Simulation summary

[DFT-HSE06] orthorhombic YMnO3 [Pnma]: calculated Eg = 2.72 eV; vs experimental value: YMnO3 (hexagonal, P63cm): optical gap 1.28 eV (single crystal, 298 K, absorption edge)
[r2SCAN+U] triclinic VBaF6 [#2]: calculated Eg = 1.34 eV
[r2SCAN+rVV10] orthorhombic RaSbO2Cl [#63]: calculated Eg = 3.12 eV
[DFT-HSE06] orthorhombic PtCs2As2 [#63]: calculated Eg = 1.53 eV
[DFT-r2SCAN] tetragonal Pd8Co [#139]: calculated Eg = 0.00 eV
[DFT-HSE06] NdScO3 [Pnma] (remark: 4f levels left out): calculated Eg = 6.15 eV; vs experimental value: NdScO3 (Pnma): optical gap 5.52 eV (extrapolated as a direct edge, at an unstated temperature, by spectroscopic ellipsometry, on a film)
[r2SCANh] tetragonal ZnCuKTe2 [#119]: calculated Eg = 1.88 eV
[DFT-HSE06] β-bismuth sesquioxide: calculated Eg = 2.54 eV; vs experimental value: band gap 2.58 eV (β, tetragonal)
[r2SCAN+D4] GeSb2Te4 [R3m] (remark: without spin-orbit coupling): calculated Eg = 0.29 eV
[DFT-HSE06] triclinic CsTe2S4 [#1]: calculated Eg = 2.31 eV
[DFT-HSE06] monoclinic caesium metaphosphate (CsPO3) [#14]: calculated Eg = 7.12 eV
[DFT-r2SCAN] rhombohedral Re2Ba6ON6 [#148]: calculated Eg = 0.00 eV
[DFT-r2SCAN] trigonal In3Pt2 [#164]: calculated Eg = 0.00 eV
[DFT-HSE06] monoclinic Ag2GeTeS2 [#9]: calculated Eg = 1.15 eV
[DFT-HSE06] zincblende boron monoarsenide: calculated Eg = 1.82 eV; vs experimental value: band gap 1.82 eV (zincblende)
[DFT-r2SCAN] orthorhombic RuZnO4 [#65]: calculated Eg = 0.00 eV
[DD-RSH-CAM with spin-orbit coupling] monoclinic In2Cu2Se3S [#5]: calculated Eg = 1.16 eV; vs experimental value: CuInSe1.5S0.5 (alloy, I-42d): band gap 1.1 eV (film, 295 K, optical transmission)
[GW (G0W0 from HSE06)] monoclinic Pt2BaP3 [#14]: calculated Eg = 0.53 eV
[DFT-HSE06] tetragonal AlGaMgS4 [#82]: calculated Eg = 4.30 eV
[DFT-HSE06] trigonal Sm2O2Se [#164] (remark: 4f levels left out): calculated Eg = 3.11 eV
[DFT-r2SCAN] tetragonal Ga4AuPd3Eu2 [#115]: calculated Eg = 0.00 eV
[DFT-HSE06] rhombohedral Bi2Ge3Se6 [#160]: calculated Eg = 0.00 eV
[DFT-HSE06] monoclinic Mg4Ca3SrSi8O24 [#3]: calculated Eg = 6.96 eV
[DFT-HSE06] Y3InO6 [Ia-3]: calculated Eg = 3.99 eV; vs experimental value: Y1.5In0.5O3 (alloy, Ia-3): band gap 4.7 eV (film, UV-vis transmission)
[DFT-HSE06] triclinic RuPbF6 [#2]: calculated Eg = 2.19 eV
[DFT-HSE06] monoclinic barium trimolybdate (BaMo3O10) [#14]: calculated Eg = 3.77 eV
[r2SCANh] Th3N4 [R-3m]: calculated Eg = 2.41 eV; vs experimental value: band gap 1.7 eV
[DFT-r2SCAN] tetragonal RhMoTi3 [#107]: calculated Eg = 0.00 eV
[an optimally tuned hybrid with spin-orbit coupling] orthorhombic VAgRb2S4 [#70]: calculated Eg = 3.17 eV
[DFT-HSE06] monoclinic Ca3SiBr2 [#12]: calculated Eg = 1.02 eV
[DD-RSH-CAM with spin-orbit coupling] monoclinic monocalcium gallate (CaGa2O4) [#5]: calculated Eg = 6.47 eV
[optB86b-vdW] ZrCuSiAs [P4/nmm]: calculated Eg = 0.00 eV